Calculated properties

Q: What does r²SCAN+rVV10 give for ordered Na0.5Li0.5F in P3m1 (remark: without LO-TO splitting)?
A: The highest zone-center phonon is 639 cm⁻¹.

Task: estimate the r²SCAN+rVV10 result for BeBrCl in Cmc21 (remark: without LO-TO splitting).
Answer: highest zone-center phonon 619 cm⁻¹

Q: What does DFT (r2SCAN) give for RbBF4 in F-43m (remark: without LO-TO splitting)?
A: The highest zone-center phonon is 1066 cm⁻¹.

Q: What does r²SCAN+rVV10 give for Tl2Ge2Te3 in C2 (remark: without LO-TO splitting)?
A: The highest zone-center phonon is 175 cm⁻¹.

Q: What does r²SCAN+rVV10 give for Hg3Ta2(SO4)F10 in Fdd2 (remark: without LO-TO splitting)?
A: The highest zone-center phonon is 1189 cm⁻¹.

Experimentally, Tl2PdCl4 (P4/mmm) has a highest zone-centre phonon of 325.5 cm⁻¹ (powder, far-infrared absorption).
Q: What does r²SCAN+rVV10 give for Tl2PdCl4 in P4/mmm (remark: without LO-TO splitting)?
A: The highest zone-center phonon is 317 cm⁻¹.

Q: What does r²SCAN+rVV10 give for MgIn2Te4 in I-4 (remark: without LO-TO splitting)?
A: The highest zone-center phonon is 262 cm⁻¹.

Q: What does DFT (r2SCAN) give for TaO2(ClO2) in P21 (remark: without LO-TO splitting)?
A: The highest zone-center phonon is 944 cm⁻¹.

Task: estimate the DFT (r2SCAN) result for LiVIrIn in F-43m (remark: without LO-TO splitting).
Answer: highest zone-center phonon 411 cm⁻¹

Task: estimate the DFT (r2SCAN) result for PaBO4 in I41/amd (remark: without LO-TO splitting).
Answer: highest zone-center phonon 870 cm⁻¹

Task: estimate the DFT (r2SCAN) result for KCuTe in P63/mmc (remark: without LO-TO splitting).
Answer: highest zone-center phonon 177 cm⁻¹

Q: What does DFT (r2SCAN) give for cadmium selenocyanate (Cd(SeCN)2) in C2/m (remark: without LO-TO splitting)?
A: The highest zone-center phonon is 2178 cm⁻¹.